Q: What does HSE give for CaB$_{3}$C$_{2}$N [C2, no. 5]?
A: The V/N is 11.4 Å3/atom.

Q: What does r2SCAN+rVV10 give for K$_{2}$NiS$_{2}$ [Immm, no. 71]?
A: The V/N is 22.2 Å3/atom.

Q: What does r2SCAN+rVV10 give for SrHg2Cd2 [I4/mmm]?
A: The V/N is 25.9 Å3/atom.

Q: What does r2SCAN+rVV10 give for RuAs$_{2}$P$_{2}$ [P2$_{1}$/c, no. 14]?
A: The V/N is 17.0 Å3/atom.

Q: What does r²SCAN give for RbLuF$_{4}$ [Cmcm, no. 63]?
A: The V/N is 20.0 Å3/atom.

Task: estimate the r²SCAN result for tetragonal Mg2Pd5ZnB2 [No. 127].
Answer: V/N 13.4 Å3/atom

Q: What does r2SCAN+rVV10 give for RbAs$_{4}$O$_{6}$Br [F-43m, no. 216]?
A: The V/N is 20.2 Å3/atom.

Task: estimate the r²SCAN result for NdPt$_{3}$B$_{2}$ [P6/mmm, no. 191].
Answer: V/N 14.4 Å3/atom

Task: estimate the optB86b-vdW result for La$_{2}$PI$_{2}$ [P-3m1, no. 164].
Answer: V/N 34.8 Å3/atom

Task: estimate the r²SCAN result for NiO2 [Pnnm].
Answer: V/N 8.5 Å3/atom

Q: What does r2SCAN+rVV10 give for ordered BeTe$_{0.6}$Se$_{0.4}$ [I-4m2, no. 119]?
A: The V/N is 20.2 Å3/atom.

Task: estimate the r2SCAN+U+rVV10 result for NaMnCrBr$_{6}$ [P312, no. 149].
Answer: V/N 25.7 Å3/atom

Q: What does r²SCAN give for Th$_{3}$IrGa$_{2}$Al$_{3}$ [P-62m, no. 189]?
A: The V/N is 21.7 Å3/atom.

Task: estimate the r2SCAN+rVV10 result for KCo$_{2}$Se$_{2}$ [I4/mmm, no. 139].
Answer: V/N 20.4 Å3/atom

Task: estimate the r2SCAN+rVV10 result for Na$_{2}$Tl$_{2}$SiTe$_{4}$ [Ibam, no. 72].
Answer: V/N 36.0 Å3/atom

Task: estimate the GGA-PBE result for PdCuBe2 [Fm-3m].
Answer: V/N 10.7 Å3/atom

Task: estimate the r2SCAN+rVV10 result for ZnICl [P3$_{1}$, no. 144].
Answer: V/N 31.1 Å3/atom

Q: What does GGA-PBEsol give for ZrTa2C2 [R-3m]?
A: The V/N is 13.2 Å3/atom.

Task: estimate the r2SCAN+rVV10 result for Ag$_{5}$Hg$_{4}$P$_{8}$Cl$_{5}$ [C2/m, no. 12].
Answer: V/N 21.8 Å3/atom

Task: estimate the r2SCAN+rVV10 result for ordered Na$_{0.5}$Li$_{0.5}$Cl [Fd-3m, no. 227].
Answer: V/N 18.9 Å3/atom

Q: What does r²SCAN give for BaSr$_{2}$UN$_{4}$ [Fmm2, no. 42]?
A: The V/N is 18.7 Å3/atom.

Q: What does r²SCAN give for ordered Hf$_{0.5}$Ti$_{0.5}$N [I4$_{1}$/amd, no. 141]?
A: The V/N is 10.7 Å3/atom.

Task: estimate the r²SCAN result for YAlC [Cmcm, no. 63].
Answer: V/N 17.9 Å3/atom

Q: What does optB86b-vdW give for KTa$_{3}$Te$_{6}$ [C2/m, no. 12]?
A: The V/N is 29.6 Å3/atom.

Task: estimate the GGA-PBEsol result for indium vanadate [I4$_{1}$/amd, no. 141].
Answer: V/N 12.2 Å3/atom
Experimentally, InVO4 (Cmcm) has a volume of 13.53 Å³/atom (diffraction).

Task: estimate the r²SCAN result for Ti$_{6}$InSe [Pm-3, no. 200].
Answer: V/N 17.1 Å3/atom

Task: estimate the r²SCAN result for Ba$_{2}$Ge$_{2}$HF [R3m, no. 160].
Answer: V/N 24.0 Å3/atom

Q: What does r²SCAN give for CuBe [P2$_{1}$3, no. 198]?
A: The V/N is 9.8 Å3/atom.
Experimentally, CuBe (Pm-3m) has a volume of 9.82 Å³/atom (diffraction).

Task: estimate the vdW-DF3-opt2 result for YSeS [P4/nmm].
Answer: V/N 21.0 Å3/atom

Task: estimate the PBE0 result for Ac$_{2}$Zr$_{3}$O$_{9}$ [Pmma, no. 51].
Answer: V/N 15.0 Å3/atom

Q: What does vdW-DF-cx give for TlHS [Cmc21]?
A: The V/N is 21.2 Å3/atom.

Q: What does r²SCAN give for Ag$_{3}$Sn [I4/mmm, no. 139]?
A: The V/N is 18.9 Å3/atom.
In experiments on Ag3Sn (Pmmn), the volume is 18.49 Å³/atom (diffraction).